Computed values

crystal, space group, method, result, experiment
Fr₂Fe₂Cl₇, #8, r2SCAN+U+rVV10 shifted to the HSE06 gap, computed energy difference ΔE (absorption onset minus band gap) 0.03 eV; energy at which direct absorption first reaches 10 per micrometre 2.19 eV; direct contribution to the absorption coefficient at 589 nm 0.00 per μm; theoretical maximum power conversion efficiency of a 0.5 μm thick solar cell from direct absorption 5.5 %, -
YInSe3, P3m1, DFT-HSE06, computed energy band gap 1.45 eV, -
NiAu5Zn6, Immm, DFT-r2SCAN, absorptive part of the interband relative permittivity at 3 eV 9.6; absorptive part of the interband relative permittivity at 5 eV 5.0, -
TiPd₉In₂, #123, DFT-r2SCAN, real part ε_1 of the complex permittivity for 633 nm light -11; imaginary dielectric function ε_2(633 nm) 41, -
CoPtTeO₆, #102, r2SCAN+U, mean Bader charge on cobalt atoms 1.50 e; mean Bader charge on platinum atoms 1.72 e; mean Bader charge on tellurium atoms 3.33 e; mean Bader charge on oxygen atoms -1.09 e, -
C₆H₆N₄S₂, #14, r2SCAN+rVV10, volume 10.4 Å^3/atom, "volume 10.74 Å³/atom (150 K, diffraction)"
Cs₃VO₃Se, #11, r2SCAN+rVV10, bulk-to-shear modulus ratio 1.91; v_l 3.11 km/s; shear-wave speed c_s 1.72 km/s; Debye velocity 1.92 km/s; θ_Debye 192 K; minimum phonon thermal conductivity 0.41 W/(m·K), -
YCo₂GeP, #107, DFT-r2SCAN, mean imaginary dielectric constant ε₂ due to interband transitions at wavelengths of 800 to 2500 nm 21, -